Crystal & Space group & System & Method & Remark & Result & measured \\
\hline
Al$_{2}$In$_{2}$BP$_{5}$ & Cm & ε$_{biax}$ = -1.2% in the (010) plane & PET-MAD-S 1.6 (machine-learned potential) & - & energy relative to the unstrained cell 3.381 meV/atom; mean in-plane stress, positive in tension -2.244 GPa & - \\
In$_{2}$PdRh & P4/mmm & initial space group P4/mmm, form 1 & DFT (PBEsol) & - & elastic constant C33 169.4 GPa; elastic constant C44 73.06 GPa; Poisson's ratio (Hill average) 0.391; longitudinal speed of sound in a polycrystal 4.340 km/s; transverse speed of sound in a polycrystal 1.833 km/s; elastic Debye temperature 241.6 K & - \\
WSn$_{2}$Se$_{4}$Te$_{2}$ & P3m1 & - & rev-vdW-DF2 & - & theoretical band gap 0.0 eV & - \\
C$_{14}$H$_{16}$Cl$_{2}$N$_{2}$O$_{6}$ & P$\bar{1}$ & ε$_{biax}$ = -1.2% in the (100) plane & r²SCAN+D4 & doubtful & mean electron mass 9.16 electron masses & - \\
C40 TiSi$_{2}$ & - & ε$_{biax}$ = +1% in the (10$\bar{1}$0) plane & DFT-LDA & - & volume 14 Å³ per atom & unstrained TiSi2 (Fddd): volume = 14.14 Å³/atom (diffraction) \\
Co3PdNi4 & Cm & - & EAM (force field) & without LO-TO splitting & top optical phonon 305 cm⁻¹ & - \\
Mg3Pd2Zn & Cmmm & - & PET-OMAD-S (machine-learned potential) & - & volume 16 Å³ per atom & - \\
FeYSrBaO$_{6}$ & F$\bar{4}$3m & - & WC & - & net moment 0.3 μB per atom & - \\
Ni$_{3}$RuV$_{2}$ & P4/mmm & - & HSE06 hybrid DFT & - & volume 12 Å³ per atom & - \\
GaFeMnV & P4$_{2}$22 & - & DFT (PBEsol) & - & density 8.366 g/cm³; mean distance to the nearest neighbour 2.454 Å; lattice constant a 5.684 Å; lattice constant c 5.688 Å & - \\
PbCs$_{2}$F$_{2}$Br$_{4}$ & I4/mmm & with the lattice vectors of Cs$_{2}$PbF$_{2}$Cl$_{4}$ & SCAN & - & mean electron mass 0.44 electron masses & - \\
Al$_{2}$In$_{3}$P$_{2}$Sb$_{3}$ & R3m & - & PET-OMat-S (machine-learned potential) & - & bulk modulus 48 GPa & - \\